Calculated properties

With revPBE, we obtain for HfC [P63mc] (-1.5% biaxial strain in the (0001) plane) an atomic volume of 16.0 Å^3/atom.

Calculations on BaHfS3 [P63/mmc] with GGA-PBE (remark: doubtful: the cell is unstable against strain in DFT) yield an elastic modulus C11 of 76.20 GPa, an elastic modulus C12 of 27.73 GPa, an elastic modulus C13 of 10.65 GPa, an elastic modulus C33 of 119.9 GPa and an elastic modulus C44 of -13.63 GPa.

Calculations on rhombohedral SrTi2ZrO6 [R32] with DFT-LDA yield a net magnetic moment μ of 0.11 Bohr magnetons per atom.

With CHGNet 0.3.0 (machine-learned potential), we obtain for γ′-TaCo3 (-3% biaxial strain in the (111) plane) an atomic volume of 11.8 Å^3/atom. Measurements on unstrained TaCo3 (Pm-3m) find a volume of 12.36 Å³/atom (diffraction).

Calculations on orthorhombic CdSnO3 [Pnma] with PBE+D3 yield an atomic volume of 12.7 Å^3/atom.

Calculations on orthorhombic ordered Sn0.25Ge0.25Si0.5O2 [Immm] (-1% uniaxial strain along [100]) with r²SCAN yield a maximum distance from Ge to its first-shell neighbors of 2.006 Å and a mean ε_trans of 0.318 %.

With GGA-PBE, we obtain for a nanosheet of Sb2SeTe2 (remark: doubtful) an electron affinity of 4.57 eV.

With GGA-PBE, we obtain for tetragonal HfNi2Si2 [I4/mmm] (-1.2% biaxial strain in the (001) plane) an atomic volume of 13.5 Å^3/atom.

With GGA-PBE, we obtain for tetragonal PdSe [P42/m] (+1.5% biaxial strain in the (001) plane) a strain energy Es of 3.404 meV/atom and a mean in-plane stress (negative in compression) of 1.794 GPa.

With mBJ, we obtain for monoclinic CaMgZn4As4 [P2/m] a conduction-band effective mass of 0.31 mₑ.

Calculations on CuPt-ordered InGaSb2 [R3m] (at 4 GPa) with GGA-PBEsol (remark: without LO-TO splitting) yield a maximum zone-center phonon frequency (no LO-TO splitting) of 226 cm⁻¹.

With GGA-PBEsol, we obtain for rock-salt PbSe [Fm-3m] (+1.6% biaxial strain in the (110) plane) (remark: doubtful: the gap is so narrow that the bands may be crossed or inverted) a theoretical direct band gap of 0.224 eV. In the lab, unstrained PbSe (rocksalt, Fm-3m) shows a smallest direct gap of 0.29 eV (300 K).

Calculations on trigonal ordered In0.5Al0.5N [P3m1] (+0.5% biaxial strain in the (0001) plane) with GW (G₀W₀@PBEsol) yield a theoretical direct band gap of 1.946 eV. Experimentally, In0.5Al0.5N (alloy, wurtzite, P63mc) has an optical gap of 2.56 eV (film, sputtered on sapphire, degenerate n-type 10^20-10^21 cm-3, Burstein-Moss shifted).

With GGA-PBE, we obtain for trigonal CoPtCu [P3m1] (+4.5% biaxial strain in the (0001) plane) an out-of-plane strain ε⊥ for the (0001) orientation of -3.243 %.

With AM05, we obtain for Zr2Ti3N5 [R-3m] (-0.5% biaxial strain in the (0001) plane) an electronic density of states near the Fermi level (within about 0.2 eV) of 0.385 states/eV per atom, a strain energy Es of 0.747 meV/atom and a mean in-plane stress (negative in compression) of -2.377 GPa.

With PBE+U, we obtain for monoclinic MnSeO5 [C2/c] an atomic volume of 13.3 Å^3/atom.

Calculations on cubic Be2C [Fm-3m] (+3% uniaxial strain along [110]) with HSE06@PBE yield a theoretical direct band gap of 4.680 eV.

With LDA (VWN), we obtain for trigonal GaAl2PAs2 [P3m1] a theoretical Eg of 1.23 eV.

With SCAN, we obtain for rhombohedral CrAl3O6 [R3] (at 1.5 GPa) (remark: doubtful: the k-points may have missed a band edge, or a crossing of bands) a conduction-band effective mass of 3.06 mₑ.

With PET-OMAD-S (machine-learned potential), we obtain for tetragonal Ni2NF [P-4m2] a compression modulus of 140 GPa.

With PBE+D3(BJ), we obtain for orthorhombic ordered Mg0.5Zn0.5O [Pmma] (+1% biaxial strain in the (100) plane) a theoretical direct band gap of 2.359 eV. In experiments on Mg0.5Zn0.5O (alloy, P63mc), the band gap is 4.5 eV (film).

Calculations on rhombohedral YAl3O6 [R3] with GGA-PBE (remark: doubtful) yield a harmonic average of the effective mass of holes over crystal directions of 1.060 mₑ.

Calculations on CaCuP [P63/mmc] (+3% uniaxial strain along [0001], other dimensions held) with r²SCAN yield an electronic density of states near the Fermi level (within about 0.2 eV) of 0.133 states/eV per atom, a strain energy Es of 5.462 meV/atom and a uniaxial stress σ (positive in tension) of 3.111 GPa.

Calculations on MgSnSi2O7 [C2] with SevenNet-l3i5 (machine-learned potential) yield a compression modulus of 150 GPa.

With AM05, we obtain for rhombohedral Ga6AlP3As4 [R3m] (+3% uniaxial strain along [11-20], other dimensions held) a conduction-band effective mass of 0.16 mₑ.

With LAK, we obtain for tetragonal Zr3Nb2C5 [I4/mmm] (at 20 GPa) an electronic density of states near the Fermi level (within about 0.2 eV) of 0.248 states/eV per atom.

Calculations on monoclinic ordered Rb0.5K0.5H2N [Pm] (-1.5% uniaxial strain along [100]) with PBE+D3(BJ) yield a harmonic average of the effective mass of holes over crystal directions of 1.482 mₑ.

Calculations on tetragonal GaVO4 [I-4m2] with GGA-PBE yield a theoretical direct band gap of 0.839 eV.

Calculations on cubic Si7C [P-43m] (-1.6% biaxial strain in the (111) plane) with PET-OMat-S (machine-learned potential) yield an atomic volume of 17.1 Å^3/atom.

With GGA-PBEsol, we obtain for BN [Fmm2] (-3% uniaxial strain along [010]) a conduction-band effective mass of 0.45 mₑ.

With DFT-LDA, we obtain for a nanosheet of MnFeBr4 (+4% uniaxial strain in its plane, at right angles to a shortest lattice vector, other dimensions held) a total density of states (TDOS) at EF of 1.162 states/eV per atom, a spin polarisation in the vicinity of the Fermi level of -100 % and a largest local magnetic moment (spin contribution) of 4.337 μB.

With r2SCAN+rVV10, we obtain for monoclinic InCrBr3 [P21/c] (-1% biaxial strain in the (001) plane) a largest local magnetic moment (spin contribution) of 3.784 μB.